Calculated properties

Task: estimate the r2SCAN+rVV10 result for LiI₃·2H₂O (space group No. 1).
Answer: εs 8.3

Q: What does DFT (r2SCAN) give for Tl2Te3 (space group Pnma)?
A: The εs is 47.8.

Q: What does hybrid DFT (HSE06) give for NaMoO3F (space group C2/m)?
A: The εs is 11.6.

Q: What does DFT (r2SCAN) give for NaBiTi₂O₆ (space group No. 26)?
A: The εs is 132.0.
In the lab, Na0.5Bi0.5TiO3 (rhombohedral perovskite, R3c) shows a static permittivity of 150 (ceramic, 10 K, IR and THz spectroscopy).

Task: estimate the DFT (r2SCAN) result for LaAgO₂ (space group No. 166).
Answer: εs 11.5

Q: What does DFT (r2SCAN) give for AlVO₄ (space group No. 152)?
A: The εs is 5.7.

Q: What does r2SCAN+rVV10 give for NbOCl₂ (space group No. 5)?
A: The εs is 12.8.

Task: estimate the DFT (r2SCAN) result for TiGeO₄ (space group No. 65).
Answer: εs 55.9

Q: What does DFT (r2SCAN) give for CsTlMoO4 (space group I-4)?
A: The εs is 9.4.

Task: estimate the DFT (r2SCAN) result for Na2HgSnS4 (space group I-42m).
Answer: εs 9.7

Task: estimate the DFT (r2SCAN) result for hexagonal Li2O2 (space group P63/mmc).
Answer: εs 8.6

Task: estimate the r2SCAN+rVV10 result for α-CsCl (space group No. 221).
Answer: εs 6.7
Experimentally, it has a static permittivity of 7.2 (table mostly at 300 K).